Calculated properties

We ran r²SCAN on orthorhombic NbZr2O6 [#71] (pressure: 4 GPa) and found that its average DOS within approximately ±0.2 eV of the Fermi level is 0.627 states/eV per atom.
When cubic NdRh3C [#221] (+0.75% (001) biaxial strain) is calculated with revPBE (remark: doubtful), the average DOS within approximately ±0.2 eV of the Fermi level is 0.179 states/eV per atom.
When θ-TaN [P-6m2] is calculated with optB88-vdW, the average DOS within approximately ±0.2 eV of the Fermi level is 0.035 states/eV per atom.
We ran GGA-PBEsol on orthorhombic La2Au3Sb [#25] (-0.5% (001) biaxial strain) and found that its average DOS within approximately ±0.2 eV of the Fermi level is 0.538 states/eV per atom.
In experiments on Pb (Fm-3m), the plasma energy is 7.36 eV (from a Drude fit to permittivity) and the plasma energy is 7.36 eV (Drude fit by eye to infrared optical constants). When hexagonal close-packed Pb is calculated with GGA-PBE, the average DOS within approximately ±0.2 eV of the Fermi level is 0.569 states/eV per atom, the average Fermi velocity is 11.14 10⁵ m/s, the directionally averaged bare plasma frequency is 8.310 eV, the unscreened plasma energy in the basal plane is 8.144 eV, the ħω_p,c is 8.634 eV and the direction-averaged resistivity scaling figure of merit (ρ_0λ) is 9.067 10⁻¹⁶ Ω m².
When HfVW2Si4 [Pmm2] is calculated with AM05, the average DOS within approximately ±0.2 eV of the Fermi level is 0.548 states/eV per atom.
When CaFe2PAs [I4mm] is calculated with TPSS, the average DOS within approximately ±0.2 eV of the Fermi level is 0.441 states/eV per atom.
When orthorhombic RbTiOSe [#25] is calculated with GGA-PBEsol, the average DOS within approximately ±0.2 eV of the Fermi level is 0.501 states/eV per atom, the average Fermi velocity is 1.935 10⁵ m/s, the spin polarisation near the Fermi level is 97.06 % and the largest atomic spin magnetic moment is 0.682 Bohr magnetons.